DFT results

## orthorhombic LaScO3 (Pnma), +2.4% uniaxial strain along [010]
GW (G₀W₀@r²SCAN) results
calculated band gap: 6.53 eV
observed: unstrained LaScO3 (Pnma): band gap 6.0 eV (onset of optical conductivity)

## Y4Pt3Pd (P4/mmm)
HSE06 hybrid DFT results
calculated band gap: 0.00 eV

## HgP2 (No. 194), 2 GPa
r²SCAN+D3(BJ) results
calculated band gap: 0.27 eV

## Nb5Pd (No. 65), under biaxial strain of +2% in the (010) plane, other dimensions fixed
DFT (PBEsol) results
calculated band gap: 0.00 eV

## Cs3Rb3Au2Br4 (No. 12)
GW (G₀W₀@HSE06) results
calculated band gap: 5.64 eV

## Tl2CdGeS4 (I-42m)
evGW0@PBEsol results
calculated band gap: 1.86 eV

## LaAlSi (No. 109)
TASK results
calculated band gap: 0.00 eV

## In3As2 (No. 166)
HSE12s results
calculated band gap: 0.00 eV

## TlCuAgInCl6 (R3)
HSE06 hybrid DFT results
calculated band gap: 3.06 eV

## BaS3 (barium trisulfide) (No. 41), -1.2% [010] uniaxial strain
GLLB-SC results
calculated band gap: 2.42 eV
observed: BaS3 (P-421m): band gap 2.51 eV (nanostructure, diffuse reflectance)

## MgHgCdS3 (No. 44), cell parameters taken from MgHgZnS3
mTASK results
calculated band gap: 2.64 eV

## Mg2CdZnSe4 (No. 115)
HSE06 hybrid DFT results
calculated band gap: 2.63 eV

## RbCdLaF6 (No. 149)
r²SCANh results
calculated band gap: 6.77 eV

## TiP-type molybdenum monocarbide, 8 GPa
HISS results
calculated band gap: 0.00 eV
observed: MoC (NaCl type, Fm-3m) at ambient pressure: band gap 0 eV (a metal, no gap)

## Ba2H3Cl (P-3m1)
DFT (PBEsol) results
calculated band gap: 1.87 eV

## ordered In0.75Ga0.25Sb (No. 121)
PBEsol+D3(BJ) results
calculated band gap: 0.00 eV

## ThCr2Si2-type GdIr2Si2, (001) biaxial strain, ε = -2%
HSEsol results
calculated band gap: 0.00 eV

## ZnPInS4 (No. 74)
HSE06 hybrid DFT results
calculated band gap: 1.35 eV

## Ga2S3 (gallium(III) sulfide) (No. 12)
r²SCAN50 results
calculated band gap: 5.02 eV
observed: Ga2S3 (Cc): band gap 2.8 eV

## Mn2CoAl (No. 216), +1% strain along the [001] axis, no transverse cell relaxation
HSE06 hybrid DFT results
calculated band gap: 0.00 eV

## Sc3AlN4 (I4/mmm), at 5 GPa
DFT-LDA results
calculated band gap: 0.22 eV

## ordered Sn0.375Si0.625 (No. 160), cell parameters taken from Ge3Si5
LAK results
calculated band gap: 0.00 eV

## monoclinic zirconium dioxide (No. 14), -1.2% [010] uniaxial strain
evGW0@r²SCAN results
calculated band gap: 5.52 eV
observed: unstrained ZrO2 (P21/c): band gap 5.5 eV

## Sc2MnFeAu8 (I4/mmm)
HSE06 hybrid DFT results
calculated band gap: 0.00 eV

## In2IClBr4 (P1)
HSE06+D3(BJ) results
calculated band gap: 3.25 eV

## Sr3TiAl2O9 (No. 164), (0001) biaxial strain, ε = +1%
DFT-LDA results
calculated band gap: 0.00 eV

## HfCr5Ga2 (P-4m2)
vdW-DF-cx results
calculated band gap: 0.00 eV

## ScAsO4 (Pbcn)
DFT (PBEsol) results
remark: doubtful: two programs disagree under PBEsol
calculated band gap: 3.49 eV

## K2SnZn2Te4 (No. 12)
HISS results
calculated band gap: 1.15 eV

## AuPd (P3m1)
HSE06 hybrid DFT results
calculated band gap: 0.00 eV

## AcSBr (No. 129), -1.2% [001] uniaxial strain
r²SCANh results
calculated band gap: 4.21 eV

## InGa5BAs7 (No. 160)
HISS results
calculated band gap: 0.42 eV